Simulation summary

Within BEEF-vdW, rock-salt YbS (Fm-3m, no. 225) is found to have a V/N of 23 Å³/atom. Measurements on it find a volume of 22.87 Å³/atom (diffraction).

calcium copper oxide (Ca2CuO3) (Immm, no. 71) was studied in LDA, Reuss's bound, as under hydrostatic pressure, where its bulk modulus B0 equals 131 GPa.

manganese tungsten oxide (MnWO4) (P2/c, no. 13) was studied in r²SCAN, where its unit cell dimension a equals 4.780 Å, its unit cell dimension b equals 5.754 Å, its c-axis length equals 4.988 Å and its β equals 90.93 °. In the lab, it shows a = 4.823, b = 5.753, c = 4.992 Å (monoclinic wolframite, 1.5 K, diffraction, on the paper's own axes).

orthorhombic CaZrO3 (Pnma) was studied in r²SCAN, where its bulk modulus B0 equals 163 GPa. Experimentally, it has a bulk modulus of 154 GPa (high-pressure diffraction).

Within RPBE, rock-salt ZrN (Fm-3m) is found to have a V/N of 12 Å³/atom. Experimentally, it has a volume of 11.99 Å³/atom (diffraction).

Within SCAN, Cr2SiO4 (Fddd, no. 70) (remark: in its own antiferromagnetic order) is found to have a total magnetic moment per atom of 0.0 μB per atom.

Within DFT-LDA, thenardite (Na2SO4) (remark: of the electrons alone, at long wavelengths) is found to have a refr. index of 1.53 and a double refraction of 0.0170. Experiment gives Na2SO4 (Fddd) a refractive index of 1.477 (at 589 nm, 293 K) and a size of the birefringence of 0.013 (thenardite).

2H-WSe2 (P63/mmc) was studied in r2SCANh (remark: the highest of several in any direction), where its νLO(Γ) equals 314 cm^-1.

Within rVV10, cubic Laves phase TaCo2 is found to have a Co spin moment of 0.35 μ_B.

Within r²SCAN, Ba2InSbSe5 (Cmc21) is found to have a unit cell dimension b of 19.222 Å and a c-axis length of 13.270 Å. Experiment gives it a = 4.305, b = 18.968, c = 13.034 Å (153 K, diffraction, on the paper's own axes).

Within r2SCAN+D3, CaMn2O4 (Pbcm) is found to have a Mn spin moment of 3.18 μ_B. In the lab, CaMn2O4 (Pbcm) shows an ordered moment of 3.6 μB (orthorhombic, for Mn, 4.2 K).

Within GGA-PBE, La2O2Te (I4/mmm, no. 139) is found to have a V/N of 23 Å³/atom. Experiment gives it a volume of 22.13 Å³/atom (diffraction).

ScAlO3 perovskite was studied in AM05, where its effective isotropic shear modulus μ equals 123 GPa, its polycrystalline Young's modulus E equals 310 GPa, its Poisson's ratio of a randomly oriented polycrystal equals 0.261, its elastic stiffness constant C11 equals 441 GPa, its elastic stiffness constant C12 equals 151 GPa and its elastic stiffness constant C13 equals 136 GPa. Experimentally, it has a shear modulus of 140 GPa (perovskite, isotropic aggregate).

Within r2SCAN+rVV10, dwornikite (NiSO4·H2O) is found to have a unit cell dimension a of 6.741 Å, a unit cell dimension b of 7.611 Å, a c-axis length of 7.341 Å and a β of 117.33 °. In experiments on NiSO4·H2O (C2/c), a = 6.829, b = 7.605, c = 7.463 Å (monoclinic kieserite type (alpha), single crystal, 293 K, C2/c setting, single-crystal XRD, on the paper's own axes).

bcc Ba was studied in B3LYP, where its unit cell dimension a equals 5.154 Å. In the lab, it shows a = 5.01 Å (bcc, 298 K).

Within r2SCANh, tetragonal CsAuI3 perovskite (I4/mmm, no. 139) is found to have a calculated E_gap of 1.2 eV. Measurements on it find a band gap of 1.31 eV.

rutile MnF2 (P42/mnm) was studied in PBE0, where its elastic stiffness constant C33 equals 167 GPa, its elastic stiffness constant C44 equals 29.7 GPa and its elastic stiffness constant C66 equals 70.1 GPa. In experiments on it, the C33 is 165.3 GPa (295 K, average of earlier room-temperature measurements), the C44 is 30 GPa (rutile, single crystal, ultrasonic light diffraction) and the C66 is 69.7 GPa (295 K, average of earlier room-temperature measurements).

Within r2SCAN+D3, inverse spinel NiFe2O4 (Imma, no. 74) (remark: D3 may have made this false) is found to have a bulk modulus B0 of 204 GPa. In the lab, NiFe2O4 (Fd-3m) shows a bulk modulus of 187.7 GPa (polycrystal, 298 K, adiabatic).

Within r²SCAN, Ti2AlN (P63/mmc) is found to have an elastic stiffness constant C33 of 311 GPa, an elastic stiffness constant C44 of 138 GPa and an elastic stiffness constant C66 of 134 GPa.

Ba3InS4Cl (I4/mcm, no. 140) was studied in r2SCAN+D4, where its heat of formation equals -2.1 eV/atom.

Within HSE06+D3, calcium carbide (CaC2) (I4/mmm, no. 139) is found to have a heat of formation of 0.0 eV/atom. Measurements on it find a formation enthalpy of -59.8 kJ/mol (C11, 298 K).

Within revTPSS, bismuth manganese telluride (Bi2MnTe4) (R-3m, no. 166) is found to have a bulk modulus B0 of 25 GPa.

Within HSE, CsSc(SeO3)2 (Pnma, no. 62) is found to have a calculated minimum direct energy gap of 5.92 eV. When CsSc(SeO3)2 (Pnma) is measured, the optical gap is 5.2 eV (298 K, UV-vis diffuse reflectance).

MgSiO3 ilmenite was studied in HSE06+D3, where its calculated E_gap equals 8.5 eV. When MgSiO3 (enstatite, Pbca) is measured, the band gap is 8.8 eV (300 K, normal-incidence specular reflectance).